Computed values

With r²SCAN, we obtain for Ag6AsPS6 in R3 a unit cell dimension a of 10.59 Å, a unit-cell edge length c of 9.251 Å, a calculated density of 5.238 g/cm^3, an average nearest-neighbour interatomic distance of 2.308 Å, a shortest bond length from As to its first coordination sphere of 2.283 Å and a largest As–ligand distance in the first coordination shell of 2.283 Å.
With PBEsol, we obtain for Sn2ZrSi3O12 in P1, No. 1 a calculated bandgap energy of 2.37 eV.
Calculations on InAlLa2GeSi in Imm2, No. 44 (+1.5% uniaxial deformation along [100]) with PET-OMat-S (machine-learned potential) yield a mean atomic volume of 24.9 Å^3/atom.
With LDA, we obtain for antiperovskite SnCa3O a mean atomic volume of 20.8 Å^3/atom. When it is measured, the volume is 22.59 Å³/atom (diffraction).
With HSEsol, we obtain for SnTiPb2O6 in Pmm2, No. 25 (P = 6 GPa) a calculated bandgap energy of 3.62 eV.
Calculations on GaInAs2 in P3m1, No. 156 with PET-OMat-S (machine-learned potential) (remark: without LO-TO splitting) yield a highest Γ-point phonon frequency of 229 cm-1.
With MACE-MPA-0 (machine-learned potential), we obtain for rock-salt EuO (-1% uniaxial deformation along [111]) a mean atomic volume of 16.3 Å^3/atom. In the lab, unstrained EuO (Fm-3m) shows a volume of 17.01 Å³/atom (diffraction).
Calculations on K2Sb2TiS6 in P-3 with PBEsol (remark: doubtful) yield a CBM effective mass of 0.70 m_e.
With PBEsol0, we obtain for Ti2HfO6 in C222, No. 21 (P = 1 GPa) a calculated bandgap energy of 6.10 eV.
With LDA, we obtain for AlPO4 in I-4 (-0.75% biaxial strain in the (001) plane) a minimum optical phonon frequency ω_min at the Γ point (imaginary modes negative) of 140.2 cm-1.
With MACE-MPA-0 (machine-learned potential), we obtain for Nb3CN2 in R32 a mean atomic volume of 11.2 Å^3/atom.
With LDA, we obtain for Ge2SiC in P-6m2, No. 187 (P = 2 GPa) (remark: doubtful: it relaxed to a cell whose proportions differ from the given one's by over 8%) a mean atomic volume of 16.6 Å^3/atom.
With PBE, we obtain for Cu3CSe in Pmmm, No. 47 (+1.5% strain along the [100] axis, no transverse cell relaxation) a density of states within about 0.2 eV of the Fermi energy of 0.810 states/eV per atom, a strain energy E_s of 1.149 meV atom⁻¹ and a uniaxial tensile stress (negative in compression) of 1.623 GPa.
Calculations on AlRuLa2O6 in P4/mmm, No. 123 with WC (remark: doubtful: it includes the strain energy of another functional's geometry) yield an E_form of -2.71 eV per atom.
Calculations on W3S5Se in Cm, No. 8 (ε_biax = +2% in the (001) plane) with PBE+D3(BJ) yield a minimum optical phonon frequency ω_min at the Γ point (imaginary modes negative) of 124.9 cm-1.
With PBEsol, we obtain for WZrK2O6 in P4/mmm, No. 123 an E_form of -2.51 eV per atom.
With SevenNet-0 (machine-learned potential), we obtain for cubic perovskite HfCaO3 an E_form of -3.28 eV per atom. Experiment gives HfCaO3 (Pnma) a formation enthalpy of -425.1 kcal/mol (298 K).
With RPBE, we obtain for PbCdAsCl in P3m1, No. 156 a density of states within about 0.2 eV of the Fermi energy of 0.232 states/eV per atom.
Calculations on Si2C3 in R3m with PBEsol yield a mean atomic volume of 9.3 Å^3/atom.
Calculations on Hf2Si3C5 in R3m, No. 160 with PBEsol (remark: doubtful) yield a hole effective mass (harmonic mean over directions) of 1.172 m_e.
Calculations on Rb2MgCoF6 in P4/mmm with PBE+U yield an E_form of -3.08 eV per atom.
With PBEsol, we obtain for CaSrF4 in P4/mmm, No. 123 a calculated minimum direct band gap of 6.657 eV.
Calculations on AlScO3 in R3, No. 146 (R3 configuration, 71% heteroatomic pairs) with rigid-ion Morse (force field) yield a mean atomic volume of 10.1 Å^3/atom. When AlScO3 (Pnma) is measured, the volume is 9.30 Å³/atom (diffraction).
Calculations on AgMgSb in F-43m, No. 216 (ε_biax = +1.2% in the (001) plane) with MACE-MPA-0 (machine-learned potential) yield a strain energy E_s of 0.907 meV atom⁻¹ and an average in-plane stress (tensile positive) of 0.508 GPa.
With rev-vdW-DF2, we obtain for Mo4STe7 in Cm, No. 8 (ε_biax = -2% in the (001) plane) a largest Te–ligand distance in the first coordination shell of 2.752 Å and a lattice strain Δd/d_0 of the (001) planes of 0.745 %.
With PET-OMat-S (machine-learned potential), we obtain for SnSiO4 in F-43m, No. 216 (P = 5 GPa) (remark: without LO-TO splitting) a highest Γ-point phonon frequency of 1140 cm-1.
Calculations on Ga3AlO6 in Cm (-1% biaxial strain in the (010) plane) with PBEsol yield a unit cell dimension a of 12.03 Å, a b of 3.024 Å, a unit-cell edge length c of 5.717 Å, a calculated density of 5.468 g/cm^3, an average nearest-neighbour interatomic distance of 1.847 Å and a shortest bond length from O to its first coordination sphere of 1.823 Å.
Calculations on Ti4C3N in R-3m, No. 166 (lattice parameters set to Hf4C3N values) with PBEsol yield an average nearest-neighbour interatomic distance of 2.262 Å and an average Ti-site bond length (6 nearest neighbors) of 2.291 Å.
Calculations on Al3RhNi in P3m1, No. 156 with SevenNet-l3i5 (machine-learned potential) yield a Hill shear modulus of 51.91 GPa, a polycrystalline Young's modulus (Hill) of 139.7 GPa, a C11 of 214.4 GPa, a C12 of 117.6 GPa, a C13 of 109.7 GPa and a C33 of 260.7 GPa.
With PBE, we obtain for B27 FeB (ε_biax = -1.2% in the (100) plane) a largest Fe–ligand distance in the first coordination shell of 2.168 Å and a lattice strain Δd/d_0 of the (100) planes of 1.411 %.
Calculations on SnGeSe2 in Pmc21 (-4.5% uniaxial strain along [100]) with rVV10 yield a largest Se–ligand distance in the first coordination shell of 2.900 Å and a mean transverse normal strain of 2.034 %.
Calculations on MoW4C5 in Cm, No. 8 with PBEsol yield a mean atomic volume of 10.3 Å^3/atom.